SnLa₂S₅(100) surface [#55], 7.9 Å thick layer | PBE | mean NN distance 2.685 Å | separation of the film's two opposite outermost atomic planes 6.784 Å | minimum nearest-neighbour distance 2.481 Å
GaInSb₂ [#160], Te_Sb center (next to 4 In), 6.25% Te doping | r²SCAN | lattice parameter a 4.500 Å | c 44.36 Å | average distance from the dopant site to its 4 nearest neighbors 2.923 Å | relative variation of the volume per atom 1.192 %
ScAlO₃ (scandium aluminate) [#161], (112̄0) slab, 5.1 Å thick layer | PBE (remark: doubtful: it includes the strain energy of another functional's geometry) | γ_surf 1.3 J/m^2
Cd₈Te₃SSe₄ [#160] | PBEsol | mixing energy relative to Cd₂SSe and Cd₂TeSe in the R3m structure 7.054 meV per atom
Al₃InN₂As₂ [#6] | r²SCAN | DOS near E_F (about ±0.4 eV) 0.101 states/eV per atom
Ge₂Sb₂Se₅ [#164], sheet, 1L | r²SCAN | calculated min. direct gap 0.780 eV
InScN₂(010) surface [#12], 8.1 Å thick layer | r²SCAN | calculated min. direct gap 0.189 eV
AlGaInSb₃ [#44] | PET-MAD-S 1.6+D3(BJ) (machine-learned potential) | volume 31 A^3/atom
PtNiSi [P3m1], (11-20) surface, 3.9 Å film | RPBE | WF 4.7 eV
Sn₂Co₃S₂ [#166], Sb_Sn center (8-fold site), 25% Sb doping | PBE | calculated highest occupied to lowest unoccupied eigenvalue gap 0.000 eV
Li₂Ca, (10-10) film, ca. 11 Å thick | PBEsol | WF 2.8 eV
YBa2Cu3O7 [Pmmm], In substituting for Cu (5-fold site), 8.33% In | PBE | DOS near E_F (about ±0.4 eV) 0.263 states/eV per atom
ZrHf₂CN₂ [#156], neutral Nᵢ center, supercell size: 24 atoms | PBEsol | DOS near E_F (about ±0.4 eV) 0.230 states/eV per atom
monoclinic molybdenum ditelluride, sheet, 2-layer-thick film | LDA | WF 4.7 eV [measured: MoTe2 (1T' (monoclinic), P21/m): work function = 4.5 eV (film, UPS)]
Ge2SiN4 [P21/m], (010) surface, 7.6 Å film | PBEsol | conduction band minimum below the vacuum level 5.0 eV
stishovite (silica) [#136], (001) slab, 4.0 Å thick layer | revPBE | conduction band minimum below the vacuum level 4.9 eV [measured: SiO2 (amorphous): electron affinity = 0.9 eV (298 K)]
WAl12 [Im-3], (001) surface, 11.3 Å film | PBEsol | DOS near E_F (about ±0.2 eV) 0.398 states/eV per atom
NiAs-type CuSn(101̄0) surface, 14.3 Å thick layer | r²SCAN | mean NN distance 2.570 Å | separation of the film's two opposite outermost atomic planes 12.76 Å | minimum nearest-neighbour distance 2.472 Å
SnGe4STe4 [R3m] | PET-MAD-S 1.6 (machine-learned potential) | ΔE_f -0.1 eV atom⁻¹
HfTiO₄ (hafnium titanate) [#18], (010) slab, 7.6 Å thick layer | r²SCAN | mean NN distance 1.912 Å | separation of the film's two opposite outermost atomic planes 6.665 Å | minimum nearest-neighbour distance 1.804 Å
TaHfSe₄ [#164] | r2SCAN+rVV10 | DOS near E_F (about ±0.4 eV) 0.329 states/eV per atom
MoWS₄ [#8], sheet, 1L | r2SCAN+D3(BJ) | calculated band gap 1.8 eV [measured: MoWS4 (alloy, P63/mmc): optical gap = 1.87 eV (1 layer, reflectance contrast at room temperature)]
ZrTi2N3 [P-3m1], neutral Ti vacancy, 24-atom cell, from the pure elements | PBE+rVV10L (remark: doubtful: it includes the strain energy of another functional's geometry) | E_f 3.8 eV
Pb₂RbAsBr₂(112̄0) surface [#187], 4.3 Å thick layer | optB88-vdW (remark: doubtful: it includes the strain energy of another functional's geometry) | γ_surf 0.4 J/m^2